Simulation summary

According to PBEsol, Li7Sc7Al6 in P4/mmm has a heat of formation of -0.26 eV/atom.

At the HSE06 level, NaSrSb in Pnma shows a heat of formation of -0.95 eV/atom.

At the r2SCAN level, Ti2Ge2SbTe in P4mm shows a heat of formation of -0.51 eV/atom.

According to r2SCAN, Ce3Te4 in I-43d has a heat of formation of -1.77 eV/atom. Experimentally, Ce3Te4 (I-43d) has a formation enthalpy of -1140 kJ/mol (calorimetry).

According to r2SCAN, Tl4GeO4 in P-421c has a heat of formation of -1.07 eV/atom.

At the r2SCAN level, KSCN in Ima2 shows a heat of formation of -0.51 eV/atom. Experiment gives KSCN (Pbcm) a formation enthalpy of -47 kcal/mol (298 K).

At the r2SCAN level, RbK2Cu3P2 in R-3m shows a heat of formation of -0.42 eV/atom.

According to r2SCAN+rVV10, Na4Mg4Bi3Sb in Pmc21 has a heat of formation of -0.55 eV/atom.

At the r2SCAN+rVV10 level, SiCH2Cl2 in Cc shows a heat of formation of -0.80 eV/atom.

At the r2SCAN level, KBaIrH6 in F-43m shows a heat of formation of -0.65 eV/atom.

At the r2SCAN+rVV10 level, NaCuO2 in C2/m shows a heat of formation of -1.19 eV/atom.

According to HSE06, LiMoO3F in P21/m has a heat of formation of -2.23 eV/atom.

At the PBE level, Na3VPt4 in I-43m shows a heat of formation of 0.05 eV/atom.

According to r2SCAN+rVV10, MgTlSb in Pnma has a heat of formation of -0.31 eV/atom.

According to r2SCAN, NaBiSe2 in R-3m has a heat of formation of -0.85 eV/atom.

According to PBE, cubic perovskite SrNbO3 in Pm-3m has a heat of formation of -2.82 eV/atom.

According to r2SCAN+rVV10, β-Li2SO4 in P21/c has a heat of formation of -2.07 eV/atom. As measured, it has a formation enthalpy of -1436 kJ/mol (monoclinic).

At the r2SCAN level, Pt3Sb in I4/mmm shows a heat of formation of -0.19 eV/atom.

According to r2SCAN, PbBrCl in Pnma has a heat of formation of -1.24 eV/atom.

According to r2SCAN+U, La2CoAlO6 in I4/m (NM calculation) has a heat of formation of -3.13 eV/atom.

At the r2SCAN+rVV10 level, LiPaP2 in I41/amd shows a heat of formation of -1.00 eV/atom.

According to r2SCAN, SrB2 in P6/mmm has a heat of formation of 0.11 eV/atom.

At the r2SCAN level, Y5AlSn2 in Cmcm shows a heat of formation of -0.70 eV/atom.

According to HSE06, CuSi2P3 in Imm2 has a heat of formation of -0.26 eV/atom.

At the r2SCAN level, Zr2Nb3Se in P4/nmm shows a heat of formation of -0.43 eV/atom.

According to r2SCAN, CaCoH3 in Pm-3m has a heat of formation of -0.52 eV/atom.

At the r2SCAN+rVV10 level, SrAl2Si in Cmcm shows a heat of formation of -0.34 eV/atom.

According to r2SCAN, alpha-TiCu4 has a heat of formation of -0.08 eV/atom. When TiCu4 (Pnma) is measured, the formation enthalpy is -27.65 kJ/mol, or -0.05731 eV/atom (calorimetry).

At the r2SCAN level, La17Sc15O48 in P-1 shows a heat of formation of -3.80 eV/atom.

According to r2SCAN, Ba2FeTaO6 in P4/mmm has a heat of formation of -2.91 eV/atom.

At the r2SCAN level, K2Li2SiSe4 in P2/c shows a heat of formation of -1.25 eV/atom.

According to r2SCAN+rVV10, SrPdAsP in Amm2 has a heat of formation of -0.92 eV/atom.